Calculated properties

* BiSb5Te9, sheet: WC electron affinity 4.29 eV
* tetragonal PbTiO3 (space group P4mm), +0.8% biaxial strain in the (001) plane: PET-MAD-S 1.6 (machine-learned potential) cell volume per atom 13.0 A^3/atom; vs experimental value: unstrained PbTiO3 (P4mm): volume 12.62 Å³/atom (298 K, diffraction)
* TiP (space group P63/mmc): AM05 net magnetization 0.00 μB/atom
* Be3HgO4 (space group Amm2, orthorhombic): PBE cell volume per atom 10.1 A^3/atom
* stannite CuGaS4Zn2, +2% uniaxial strain along [001], other dimensions held: PBEsol calculated minimum direct band gap 1.202 eV
* LiPRu (space group P-62m, hexagonal): r²SCAN calculated band-gap energy 0.00 eV
* CrNb3S6 (space group P6322), +1% biaxial strain in the (10-10) plane: PBEsol (remark: doubtful) density of states within about 0.4 eV of the Fermi energy 0.261 states/eV per atom, E(ε) − E(0) 2.081 meV atom⁻¹
* ordered Sn0.2Si0.8C (space group I-4m2, tetragonal), +3.6% shear strain between [100] and [001]: PBE lowest Γ-point phonon frequency excluding acoustic modes (imaginary reported as negative) 138.8 1/cm
* cubic perovskite Cl3CsHg: SCAN speed of sound (longitudinal, polycrystalline) 3.255 km s⁻¹, transverse wave speed cT in a polycrystalline solid 1.591 km s⁻¹, θD from elastic constants 171.3 K
* Au3In2Sn (space group C2/m, monoclinic): PBEsol density of states within about 0.2 eV of the Fermi energy 0.287 states/eV per atom
* N3NbTa2 (space group P-6, hexagonal), +0.5% biaxial strain in the (10-10) plane: PET-OMAD-S (machine-learned potential) E(ε) − E(0) 0.895 meV atom⁻¹, half-trace of the in-plane stress tensor (compression negative) 2.637 GPa
* Al2As3Ga (space group P3m1, trigonal), -1% biaxial strain in the (11-20) plane: PBEsol cell volume per atom 22.7 A^3/atom
* F6MnNa2 (space group Fm-3m, cubic): PET-OMat-S (machine-learned potential) cell volume per atom 13.2 A^3/atom
* tetragonal rutile O2Sn, -1.5% uniaxial strain along [001]: rigid-ion Morse (force field) lowest Γ-point phonon frequency excluding acoustic modes (imaginary reported as negative) 170.2 1/cm
* AlGa4InN6 (space group P3m1, trigonal): MACE-MPA-0 (machine-learned potential) GH 91.50 GPa, E_Hill 229.4 GPa, c11 293.9 GPa, c12 101.5 GPa, c13 67.63 GPa, c33 333.4 GPa
* Rb2InAlSe4 (space group I-42m): HSE06@PBE calculated minimum direct band gap 3.071 eV
* Ge3O8Zn5 (space group Cm, monoclinic): rev-vdW-DF2 density ρ 5.461 g/cc, nearest-neighbor distance averaged over all atoms 1.988 Å, lattice parameter along the a axis 5.696 Å, lattice constant b 3.406 Å, c-axis length 21.09 Å, lattice angle β of the conventional cell 90.82 °
* BiAs (space group P63/mmc): PBEsol formation enthalpy 0.08 eV per atom
* Co2FeMn (space group Imm2, orthorhombic), +1.2% biaxial strain in the (001) plane: PBEsol net magnetization 2.19 μB/atom
* LaO8Si2Ta (space group I-4m2, tetragonal): r²SCAN lowest Γ-point phonon frequency excluding acoustic modes (imaginary reported as negative) 95.85 1/cm
* ordered Sr0.5Ca0.5TiO3 (space group I-42m, tetragonal), at 6 GPa: rigid-ion Morse (force field) cell volume per atom 11.3 A^3/atom
* ordered In0.75Al0.25N (space group Pm, monoclinic): PBEsol formation enthalpy -0.32 eV per atom
* AsIn3PSb (space group P3m1, trigonal): PET-MAD-S 1.6 (machine-learned potential) lowest Γ-point phonon frequency excluding acoustic modes (imaginary reported as negative) 37.60 1/cm
* GaYN2 (space group R3m): PBE c33 250.1 GPa, c44 11.48 GPa, ν_VRH 0.385
* Al5AuS8 (space group F-43m, cubic): PBE (remark: doubtful) mean electronic dielectric constant ε∞ 7.324, mean long-wavelength refractive index 2.706
* alpha-Si2W, -0.75% uniaxial strain along [100]: optB88-vdW lowest Γ-point phonon frequency excluding acoustic modes (imaginary reported as negative) 243.6 1/cm
* B2 AuMg (space group Pm-3m, cubic): AM05 cell volume per atom 17.6 A^3/atom; vs experimental value: volume 17.31 Å³/atom (diffraction)
* O4SiZr (space group F-43m, cubic): HSE06@PBE calculated band-gap energy 6.45 eV; vs experimental value: O4SiZr (body-centred tetragonal, I41/amd): band gap 6.5 eV (approximate experimental value)
* ordered Sc0.5In0.25Al0.25N (space group P2/m, monoclinic), -1.5% biaxial strain in the (001) plane: HSE06 calculated band-gap energy 2.50 eV
* As2TiW (space group Imm2, orthorhombic): PET-OMat-S (machine-learned potential) formation enthalpy -0.42 eV per atom
* Ba3IrNiO6 (space group R-3c, rhombohedral): r²SCAN net magnetization 0.09 μB/atom
* Ge (space group Cmcm, orthorhombic): LDA (remark: without LO-TO splitting) top zone-centre optical mode 309 1/cm; vs experimental value: Ge (diamond, Fd-3m): highest zone-centre phonon 300.7 cm⁻¹ (single crystal, 298 K, Raman scattering)